Calculated properties

WC predicts that TiCrAlC (space group P-3m1) (-2% biaxial strain in the (0001) plane) has a volume of 11.9 Å³ per atom. PBE+D3(BJ) predicts that hexagonal As3Be4Cu (space group P-6m2, no. 187) has a density of states within about 0.2 eV of the Fermi level of 0.330 states/eV per atom. EAM (force field) predicts that monoclinic Mo7Ti (space group C2/m, no. 12) (-2% [001] uniaxial strain) has a volume of 15.7 Å³ per atom. SevenNet-0 (machine-learned potential) predicts that rhombohedral Bi2FeO6Ru (space group R3, no. 146) has a volume of 13.2 Å³ per atom. Measurements on W (Im-3m) find a volume of 15.85 Å³/atom (298 K, diffraction). r2SCAN meta-GGA gives W a volume of 15.9 Å³ per atom. GGA-PBEsol predicts that monoclinic ordered In0.4Ga0.2Al0.4Sb (space group Cm, no. 8) (-1.5% equibiaxial strain in (001)) has a hole mass (harmonic mean over directions) of 0.085 m_e, an energy relative to the unstrained cell of 4.226 meV/atom and a mean in-plane stress, positive in tension of -1.327 GPa. PET-OMat-S (machine-learned potential) gives cubic MoRu (space group Pm-3m, no. 221) an energy relative to the P-3m1 structure of 207.5 meV/atom. PET-OMAD-S (machine-learned potential) predicts that L12 PbPt3 (space group Pm-3m, no. 221) has a shear modulus (Hill average) of 46.85 GPa, a Young's modulus (Hill average) of 129.7 GPa, an elastic constant C11 of 233.6 GPa, an elastic constant C12 of 162.1 GPa, an elastic constant C44 of 56.17 GPa and a Poisson's ratio (Hill average) of 0.384. AM05 gives orthorhombic F10Ge3Hf (space group Pmmm, no. 47) a calculated smallest direct gap of 2.924 eV. PET-OMat-S (machine-learned potential) predicts that monoclinic CrHfN4Ti2 (space group P2/m, no. 10) (+1.6% equibiaxial strain in (001)) has an energy relative to the unstrained cell of 6.511 meV/atom and a mean in-plane stress, positive in tension of 6.502 GPa. r2SCAN meta-GGA predicts that monoclinic ordered ZnS0.75Se0.25 (space group Pm, no. 6) (+1.5% [001] uniaxial strain) has a hole mass (harmonic mean over directions) of 0.438 m_e, an energy relative to the unstrained cell of 1.191 meV/atom and a uniaxial stress, positive in tension of 1.320 GPa. AM05 predicts that a sheet of ZrSe2 has an electron affinity of 5.14 eV. r2SCAN meta-GGA predicts that orthorhombic GePb5Sn2 (space group Pmm2, no. 25) (+3% equibiaxial strain in (001)) has a density of states within about 0.2 eV of the Fermi level of 0.196 states/eV per atom. GGA-PBEsol gives NdOCl (space group P4/nmm) a net moment of 1.00 μB per atom. DFT-LDA gives rhombohedral CHfTi (space group R3m, no. 160) (+1.5% equibiaxial strain in (10-10)) a density of states within about 0.2 eV of the Fermi level of 0.597 states/eV per atom and a mean Fermi velocity of 3.126 10⁵ m/s. As measured, O3SrZr (Pnma) has a volume of 13.79 Å³/atom (diffraction). r2SCAN meta-GGA predicts that cubic O3SrZr has a volume of 14.2 Å³ per atom.